compound, space group, system, theory, volume [Å³/atom], observed
TaVTe8, P422, +3.6% biaxial strain in the (110) plane, PBE, 32, -
CoCu5Sn6, R-3, +1.5% biaxial strain in the (0001) plane, PBE, 19, -
TaTi3Si2Ge2, "Pmmm, no. 47", -, BLYP, 17, -
Ag2NiVF7, Imma, -, PBE+U, 14, -
NbZr2SiO8, "P-4m2, no. 115", -, PBE, 11, -
indium nitride, -, -, PBE, 16, volume 15.39 Å³/atom (diffraction)
SnPt2S6, "P-31m, no. 162", +2% biaxial strain in the (0001) plane, PBE+D3(BJ), 20, -
GdGa2AlO6, "Cm, no. 8", -, MACE-MPA-0 (machine-learned potential), 12, -
defect chalcopyrite cadmium gallium telluride, -, -, LDA, 30, volume 31.32 Å³/atom (diffraction)
Ge5C3, "Amm2, no. 38", at 5 GPa, PBE, 15, -
PtNi3Si4, "Pm, no. 6", -0.5% biaxial strain in the (001) plane, revPBE, 13, -
Pb4SnS3Se2, "I4mm, no. 107", +1% uniaxial strain along [100], PBEsol, 26, -